Simulation summary

Pb at the In position in a sheet of InSe (1-in-18 replacement) was studied in PBE+D3, where its work function Φ equals 4.84 eV.
the InGaAs₂ (112̄0) surface in P3m1 (4.1 Å thick film) was studied in PBEsol, where its ionization energy equals 5.44 eV.
Within vdW-DF-C09, a neutral Al vacancy (site 2 of 2) in ScInAl2N4 in P3m1 (32-atom cell) is found to have a M_tot per cell of 3 Bohr magnetons and a maximum local spin moment of 0.706 Bohr magnetons.
Within PBE, the Zr₂Ni (101) surface in I4/mcm (4.0 Å thick film) is found to have a work function Φ of 2.87 eV.
Within PBE+SOC, the WC-type NbN (112̄0) surface in P6̄m2 (4.4 Å thick film) is found to have a work function Φ of 3.44 eV. Experiment gives NbN (phase not stated) a work function of 3.92 eV.
Within r2SCAN, GaAl3Sb4 in Pm is found to have an atomic volume of 29.4 Å³ per atom.
Within PBEsol, FeCoSi₄ in R3̄m is found to have a DOS within ~0.2 eV of EF of 0.597 states/eV per atom.
Hf₂ZrSe₃Te₃ in Cm was studied in PBE+D3(BJ), where its DOS within ~0.4 eV of EF equals 0.239 states/eV per atom.
Within PBEsol, Al at the Cd position in a sheet of CdI₂ (with 8.33% aluminum and +2.25% equibiaxial strain in the sheet plane) is found to have a thickness between the outermost atoms of 3.351 Å, an avg. dopant–NN distance (6 neighbors) of 2.830 Å and a ΔA_atom/A_atom of 0.000 %.
the tetragonal ZrO₂ (100) surface (16.3 Å thick film) was studied in PBE, where its calculated band gap equals 3.42 eV. Experiment gives bulk ZrO2 (tetragonal, P42/nmc) a band gap of 5.8 eV.
the Ga₃AlAs₄ (112̄0) surface in P3m1 (4.1 Å thick film) was studied in PBE0@PBE, where its calculated band gap equals 3.24 eV. In experiments on Ga0.75Al0.25As (alloy, F-43m), the band gap is 1.81 eV (film, 300 K, direct, reflectivity).
Within r2SCAN, WSSe in R3m is found to have a calculated band gap of 0.94 eV. Experiment gives WSSe (R3m) an optical gap of 1.84 eV (film, 1 layer, photoluminescence band centre).
SrZn2N2 in P-3m1 was studied in PBE, where its calculated minimum direct band gap equals 0.485 eV. In the lab, SrZn2N2 (P-3m1) shows a band gap of 1.6 eV (powder).
Within PBEsol, MoSi₃C₄ in Cm is found to have a DOS within ~0.4 eV of EF of 0.241 states/eV per atom.
Within PBEsol, the NbWC (112̄0) surface in P3m1 (7.7 Å thick film) is found to have a surface energy per unit area of 3.64 J/m².
Within PBE, the In (110) surface in Im3̄m (13.5 Å thick film) is found to have a mean NN distance of 3.283 Å, a film thickness measured between the outermost atomic centers of 10.74 Å and a minimum interatomic distance of 3.281 Å.